At the GGA-PBE level, TiVGeSi3 in C2, monoclinic (-3.6% strain along [100], no Poisson relaxation) shows a mean nearest-neighbour distance of 2.506 Å, a d_min(Ti–first shell) of 2.524 Å and a longest Ti–X distance (X = first-shell neighbor) of 2.812 Å.
According to PET-OMat-S (machine-learned potential), Fe2WMoO8 in P2, monoclinic ((010) plane strained biaxially by +0.8%) has an atomic volume of 12 Å³/atom.
According to GGA-PBE, a sheet of BiSbS3 (+2.4% biaxial strain in its plane) has an electron affinity χ of 5.2 eV.
At the GFN1-xTB (tight binding) level, Ge2Si in I-4m2 (+2% biaxial strain in the (110) plane, other dimensions held) shows a total energy per atom referenced to zero strain of 9.121 meV/atom and a mean in-plane stress σ_∥ (positive = tensile) of 2.935 GPa.
At the CHGNet 0.3.0 (machine-learned potential) level, V2RuCoSi2 in Pmn21, orthorhombic (applied [010]–[001] shear of +3.6%) shows a total energy per atom referenced to zero strain of 1.384 meV/atom and a shear stress component of 0.913 GPa.
According to HSE06@PBE, InGaO3 in R-3, rhombohedral ((0001) plane strained biaxially by -1.2%) has a theoretical band gap of 3.4 eV. Experiment gives unstrained InGaO3 (β-Ga2O3 type, C2/m) a band gap of 3.3 eV (approximate).
At the r²SCAN level, PbTe in P63/mmc (-4.5% biaxial strain in the (0001) plane) shows an atomic volume of 33 Å³/atom. Experiment gives unstrained PbTe (Fm-3m) a volume of 33.36 Å³/atom (120 K, diffraction).
At the r²SCAN+D3(BJ) level, WMo2ReS8 in Cm (-3% uniaxial strain along [010]) shows a N(E) within ~0.4 eV of E_F of 0.205 states/eV per atom, a total energy per atom referenced to zero strain of 9.703 meV/atom and a σ (uniaxial, tension positive) of -6.111 GPa.
According to GGA-PBEsol, ordered Ge0.1Si0.9 in Cm, monoclinic has an electron effective mass of 0.26 m_e.
According to GGA-PBEsol, CdMgSSe in P3m1 (+1.5% biaxial strain in the (11-20) plane) has a harmonic mean of the directional hole effective masses of 0.396 m_e, a total energy per atom referenced to zero strain of 2.596 meV/atom and a mean in-plane stress σ_∥ (positive = tensile) of 1.123 GPa.
At the GGA-PBE level, CdSnO3 in R32, rhombohedral ((11-20) plane strained biaxially by +3%) (remark: doubtful) shows a total energy per atom referenced to zero strain of 12.29 meV/atom.
According to GGA-PBE, anatase TiO2 in I41/amd (at 6 GPa) has an atomic volume of 11 Å³/atom. Experimentally, TiO2 (I41/amd) at ambient pressure has a volume of 12.01 Å³/atom (diffraction).